Simulation summary

According to MACE-MPA-0 (machine-learned potential), GaAlS3 (space group R-3c, rhombohedral) has a V/N of 18.7 Å³ per atom.
At the DFT (r2SCAN) level, TaSiAs (space group P4/nmm) (+1% biaxial strain in the (001) plane) shows a V/N of 16.3 Å³ per atom. When unstrained TaSiAs (P4/nmm) is measured, the volume is 16.03 Å³/atom (diffraction).
At the PET-OMat-S (machine-learned potential) level, CsLaTi2S6 (space group P-6m2, hexagonal) (under an applied pressure of 4.5 GPa) shows a V/N of 20.7 Å³ per atom.
According to DFT-PBEsol, Ni2InSb (space group Fm-3m, cubic) (under an applied pressure of 8 GPa) has a V/N of 14.8 Å³ per atom.
According to DFT-PBEsol, Cs2CdSnBr5Cl (space group Amm2, orthorhombic) (under an applied pressure of 4 GPa) has a V/N of 31.1 Å³ per atom.
According to DFT-PBEsol, Cs2MnTe2 (space group Ibam) (-3% uniaxial strain along [010]) has a V/N of 41.3 Å³ per atom. When unstrained Cs2MnTe2 (Ibam) is measured, the volume is 43.20 Å³/atom (diffraction).
According to DFT-PBE, Y2S2Te (space group I41md, tetragonal) has a V/N of 39.3 Å³ per atom.
At the DFT (r2SCAN) level, TiWSi4 (space group F222, orthorhombic) shows a V/N of 13.7 Å³ per atom.
At the PET-MAD-S 1.6 (machine-learned potential) level, ordered Hf0.5Ti0.5S2 (space group P-4m2, tetragonal) (under an applied pressure of 8 GPa) shows a V/N of 18.2 Å³ per atom.
According to PET-OMAD-S (machine-learned potential), L12 AgPt3 (space group Pm-3m) has a V/N of 15.3 Å³ per atom. In the lab, it shows a volume of 14.83 Å³/atom (diffraction).
At the DFT-PBEsol level, HfSnSe4 (space group P-4m2, tetragonal) (under an applied pressure of 1 GPa) shows a V/N of 23.9 Å³ per atom.
According to PET-OMat-S (machine-learned potential), Sr2H3I (space group P-3m1, trigonal) (-2% uniaxial strain parallel to [1-100]) has a V/N of 19.9 Å³ per atom.
At the GFN1-xTB (tight binding) level, ordered MoS0.5Se1.5 (space group P-3m1, trigonal) (remark: doubtful: it relaxed to a cell whose proportions differ from the given one's by over 8%) shows a V/N of 19.7 Å³ per atom.
At the PET-OMat-S (machine-learned potential) level, ZrAlC2 (space group P4/mmm, tetragonal) shows a V/N of 11.7 Å³ per atom.
According to DFT-PBEsol, Li4SnO4 (space group P-1) has a V/N of 10.4 Å³ per atom.
At the DFT-PBEsol level, ordered Cd0.5Zn0.5Se (space group P3m1, trigonal) shows a V/N of 25.2 Å³ per atom.